Simulation summary

## Al2ScYO6 in P-3m1, +1.2% equibiaxial strain in (10-10)
PBEsol results
ΔE vs. the undeformed cell: 2.808 meV atom⁻¹
mean in-plane normal stress in the tension-positive convention: 3.530 GPa

## CoRb6Ge2O8 in P-1
PBE+U results
a-axis length: 6.710 Å
b-axis lattice constant: 7.165 Å
lattice constant c: 8.062 Å

## WMoSiN in Pmm2, +3% uniaxial strain along [010]
PBE results
volume: 13.1 A^3/atom

## SnZn2O4 in Pbam, +1% equibiaxial strain in (001)
PET-OMAD-S (machine-learned potential) results
ΔE vs. the undeformed cell: 1.772 meV atom⁻¹
mean in-plane normal stress in the tension-positive convention: 2.439 GPa

## 2H-WS2
GFN1-xTB (tight binding) results
remark: doubtful: it relaxed to a cell whose proportions differ from the given one's by over 8%
polycrystalline shear modulus in the Voigt-Reuss-Hill approximation: 36.84 GPa
VRH Young's modulus: 92.55 GPa
elastic stiffness constant C11: 204.6 GPa
elastic stiffness constant C12: 40.02 GPa
elastic stiffness constant C13: 15.19 GPa
lab value: WS2 (P63/mmc): Young's modulus = 302.4 GPa (monolayer)

## InBNAs in P3m1
PBEsol results
remark: without LO-TO splitting
highest phonon wavenumber at q = 0 (without LO–TO splitting): 908 cm^-1

## Hf3S2Se3Te in P3m1, +1.2% equibiaxial strain in (0001)
rev-vdW-DF2 results
remark: doubtful
average DOS within approximately ±0.2 eV of the Fermi level: 0.123 states/eV per atom

## GeSb2Se4, two-dimensional crystal
HSE06@PBE results
computed VBM–CBM gap: 0.49 eV

## NiCo in Fd-3m
r2SCAN+rVV10 results
magnetic moment: 1.26 μB per atom
lab value: NiCo (alloy, Fm-3m): saturation moment per atom = 1.235 μB (magnetic induction)

## wurtzite Si0.5Ge0.5
PBE results
volumetric mass density: 3.788 g/cm^3
average distance from each atom to its closest neighbor: 2.425 Å
a-axis length: 3.952 Å
lattice constant c: 6.527 Å
average nearest-neighbor distance at the 4-coordinate Ge site: 2.429 Å

## Cr2PCl in P-4m2
SevenNet-0 (machine-learned potential) results
lowest Γ-point phonon frequency excluding acoustic modes (imaginary reported as negative): 45.27 cm^-1

## GaScO3 in R3c, +2% equibiaxial strain in (0001)
PET-MAD-S 1.6+D3(BJ) (machine-learned potential) results
ΔE vs. the undeformed cell: 10.50 meV atom⁻¹
mean in-plane normal stress in the tension-positive convention: 7.812 GPa

## wurtzite CuI, uniaxial strain ε = -0.8% along [0001]
MACE-MPA-0+D3(BJ) (machine-learned potential) results
ΔE vs. the undeformed cell: 0.285 meV atom⁻¹
uniaxial stress (+ tensile, − compressive): -0.421 GPa

## PdZn in Pm-3m, on the lattice of AuZn
LDA results
remark: without LO-TO splitting
highest phonon wavenumber at q = 0 (without LO–TO splitting): 151 cm^-1

## Na2Te in Fm-3m
PBEsol results
CBM effective mass: 0.21 m_e

## W3Nb2C2N3 in Pm
PET-OMat-S (machine-learned potential) results
volume: 10.7 A^3/atom